Computed values

HSE06 gives the (101) surface of tetragonal scheelite BiVO4 (space group I41/a) (4.7 Å film) a calculated smallest direct gap of 4.604 eV.
HISS gives a (100) film of CaMgSb2 (t_film ≈ 9 Å, surface ∥ parent {100}_tet, Cd replacing the outermost Mg) a calculated smallest direct gap of 0.610 eV.
HISS+SOC predicts that a (11-20) slab of potassium hexafluorobromate(V) (KBrF6) (space group R-3m) (3.8-Å-thick slab) has a calculated smallest direct gap of 5.700 eV.
HISS predicts that a (110) slab of Ag2In2GeO6 (space group C2/m) (9.4-Å-thick slab) has a calculated smallest direct gap of 2.827 eV.
HSE06 gives a (001) slab of Mg2GeSi2O8 (space group C2/m) (15.2-Å-thick slab) a calculated smallest direct gap of 4.245 eV.
sX-LDA gives a (010) slab of TlGeI3 (space group Pnma) (6.5-Å-thick slab) a calculated smallest direct gap of 2.468 eV.
HSE06 predicts that a (11-20) slab of In3GaAs4 (space group P3m1) (6.3-Å-thick slab) has a calculated smallest direct gap of 1.623 eV. In experiments on bulk In3GaAs4 (alloy, F-43m), the band gap is 0.57 eV (13 K, photoluminescence).
rev-vdW-DF2 predicts that a (110) slab of Rb4KF5 (space group I4/m) (12.4-Å-thick slab) has a calculated smallest direct gap of 4.310 eV.
r2SCAN predicts that Sr2CdPAs (space group Cmc21) has a calculated smallest direct gap of 1.072 eV.
HSE06 gives a (10-10) slab of Sc2Zn2O5 (space group P-3m1) (8.3-Å-thick slab) a calculated smallest direct gap of 3.463 eV.
HSE06 predicts that a (100) film of CaBi2F8 (slab thickness of about 8 Å, surface indexed in the ordered cell) has a calculated smallest direct gap of 5.687 eV.
optPBE-vdW predicts that a sheet of Cu2MoSe4 (space group P-42m) (N = 2 layers) has a calculated smallest direct gap of 1.117 eV.
HSE12 predicts that a (010) slab of yttrium zirconate (Y2Zr2O7) (space group C2/m) (9.4-Å-thick slab) has a calculated smallest direct gap of 5.668 eV.
r2SCAN predicts that a (11-20) slab of Ca2AuO2Br (space group R-3m) (9.4-Å-thick slab) has a calculated smallest direct gap of 2.572 eV.
HSEsol predicts that the (11-20) surface of Al2PSb (space group R3m) (4.1 Å film) has a calculated smallest direct gap of 2.437 eV.
r2SCAN+rVV10 gives Ge6SnTe8 (space group R-3) (remark: doubtful: the gap is so narrow that the bands may be crossed or inverted) a calculated smallest direct gap of 0.271 eV.
r2SCAN gives a (110) slab of Rb2PdCl3I (space group Amm2) (10.3-Å-thick slab) a calculated smallest direct gap of 1.350 eV.
HSEsol gives a (010) slab of GaAl3BAs5 (space group Imm2) (7.7-Å-thick slab) a calculated smallest direct gap of 1.456 eV.
HSE06 gives gallium monosulfide (GaS) (space group Pnnm) a calculated smallest direct gap of 2.922 eV. As measured, GaS (P63/mmc) has a smallest direct gap of 2.8 eV (298 K, approximate one-photon absorption edge).
TASK predicts that a (100) slab of Mg2AgGaS4 (space group I-42m) (5.7-Å-thick slab) has a calculated smallest direct gap of 3.188 eV.
GW (G0W0 from r2SCAN) gives Na2CdTiO4 (space group I-4) a calculated smallest direct gap of 5.030 eV.
HSE06 predicts that a (100) slab of LaY4P5 (space group Immm) (8.0-Å-thick slab) has a calculated smallest direct gap of 0.444 eV.
HISS gives a (010) slab of Cu2SiTe3 (space group Cc) (12.5-Å-thick slab) a calculated smallest direct gap of 1.035 eV.
HSE06+D3(BJ) gives W3Mo2S7Se3 (space group Cm) a calculated smallest direct gap of 1.980 eV and a hole mass (harmonic mean over directions) of 0.670 m_e.